Calculated properties

Calculations on palladium iron platinum oxide (Pd<sub>3</sub>Fe<sub>2</sub>PtO<sub>8</sub>) (P-1, No. 2) with PBE+U yield a lattice constant a of 5.533 Å, a lattice constant b of 6.002 Å and a lattice constant c of 6.088 Å.
Calculations on Ba3Sn2As4 (P21/c) (+2.4% uniaxial strain along [001]) with LDA yield a lattice constant a of 7.898 Å, a lattice constant b of 19.45 Å, a lattice constant c of 8.053 Å, a density of 5.500 g/cm³, a mean distance to the nearest neighbour of 2.829 Å and a shortest distance from Sn to its first shell of neighbours of 2.586 Å. In experiments on Ba3Sn2As4 (P21/c), a = 8.066, b = 19.861, c = 7.931 Å (X-ray diffraction, on the paper's own axes).
With PBEsol, we obtain for Ti<sub>2</sub>GeSi<sub>3</sub> (C2, No. 5) a lattice constant a of 4.821 Å, a lattice constant b of 8.278 Å, a lattice constant c of 4.917 Å, a density of 4.903 g/cm³, a mean distance to the nearest neighbour of 2.549 Å and a β of the conventional cell of 119.3 °.
With PBE, we obtain for strontium magnesium iodide (SrMgI<sub>4</sub>) (R-3m, No. 166) a lattice constant a of 5.982 Å, a lattice constant c of 23.27 Å, a density of 4.279 g/cm³ and a mean distance to the nearest neighbour of 3.028 Å.
Calculations on low cristobalite (silica) with PBE yield a lattice constant a of 5.084 Å, a lattice constant c of 7.102 Å, a density of 2.174 g/cm³ and a mean distance to the nearest neighbour of 1.625 Å. In experiments on SiO2 (P41212), a = 4.969, c = 6.926 Å (powder, 303 K, diffraction) and the density is 2.3 g/cm³ (cristobalite, listed as specific gravity).
Calculations on Ca<sub>2</sub>SnGeF<sub>8</sub> (P4mm, No. 99) (at 4 GPa) with r2SCAN+rVV10 yield a lattice constant a of 4.063 Å, a lattice constant c of 9.235 Å, a density of 4.612 g/cm³, a mean distance to the nearest neighbour of 2.137 Å, a shortest distance from Sn to its first shell of neighbours of 2.103 Å and a longest distance from Sn to its first shell of neighbours of 2.183 Å.
With PBEsol, we obtain for Co<sub>2</sub>FeAl intermetallic (Fm-3m, No. 225) a lattice constant a of 5.624 Å, a density of 7.495 g/cm³ and a mean distance to the nearest neighbour of 2.435 Å. When it is measured, a = 5.73 Å (298 K).
Calculations on erbium nickel arsenide (Er<sub>2</sub>NiAs<sub>2</sub>) (P6<sub>3</sub>/mmc, No. 194) with PBE yield a lattice constant a of 4.077 Å and a lattice constant c of 14.08 Å. Measurements on it find a = 4.083, c = 13.724 Å (powder, X-ray diffraction).